{"formula": "AgAl3As2Se2", "sg": "P-4m2, #115", "xc": "AFQMC on the volume (with the RPA's size correction and r²SCAN's curve)", "bulk modulus from auxiliary-field quantum Monte Carlo [GPa]": 68.4, "AFQMC equilibrium volume [Å³/atom]": 23.66}
{"formula": "BeMgN4Si2", "sg": "I-4, #82", "xc": "AFQMC on the volume (with the RPA's size correction)", "bulk modulus from auxiliary-field quantum Monte Carlo [GPa]": 201, "AFQMC equilibrium volume [Å³/atom]": 9.50, "AFQMC volume correction [%]": 0.5}
{"formula": "KZnP", "sg": "P63/mmc", "xc": "AFQMC on the volume (with the RPA's size correction)", "bulk modulus from auxiliary-field quantum Monte Carlo [GPa]": 34.4, "AFQMC equilibrium volume [Å³/atom]": 24.04, "AFQMC volume correction [%]": -0.5, "measured": "volume 24.48 Å³/atom (diffraction)"}
{"formula": "BeN2Sr2", "sg": "I4/mmm, #139", "xc": "AFQMC on the volume (with the RPA's size correction)", "bulk modulus from auxiliary-field quantum Monte Carlo [GPa]": 74.9, "AFQMC equilibrium volume [Å³/atom]": 17.17, "AFQMC volume correction [%]": -0.3}
{"formula": "AlNaSe2", "sg": "I4/mcm, #140", "xc": "AFQMC on the volume (with the RPA's size correction)", "bulk modulus from auxiliary-field quantum Monte Carlo [GPa]": 31.9, "AFQMC equilibrium volume [Å³/atom]": 22.58, "AFQMC volume correction [%]": -2.4, "measured": "AlNaSe2 (C2/c): volume 24.88 Å³/atom (diffraction)"}
{"formula": "CaSe2Te2Y2", "sg": "P2/m, #10", "xc": "AFQMC on the volume (with the RPA's size correction and r²SCAN's curve)", "bulk modulus from auxiliary-field quantum Monte Carlo [GPa]": 40.5, "AFQMC equilibrium volume [Å³/atom]": 31.20}
{"formula": "β-B4O7Sn", "xc": "AFQMC on the volume (with the RPA's size correction)", "bulk modulus from auxiliary-field quantum Monte Carlo [GPa]": 147.5, "AFQMC equilibrium volume [Å³/atom]": 8.46, "AFQMC volume correction [%]": -0.9}
{"formula": "ilmenite O3SnZn", "xc": "AFQMC on the volume (with the RPA's size correction)", "bulk modulus from auxiliary-field quantum Monte Carlo [GPa]": 155.7, "AFQMC equilibrium volume [Å³/atom]": 11.35, "AFQMC volume correction [%]": -0.4}
{"formula": "Al2S2Se2Zn", "sg": "C2, #5", "xc": "AFQMC on the volume (with the RPA's size correction)", "bulk modulus from auxiliary-field quantum Monte Carlo [GPa]": 49.8, "AFQMC equilibrium volume [Å³/atom]": 22.24, "AFQMC volume correction [%]": -1.3}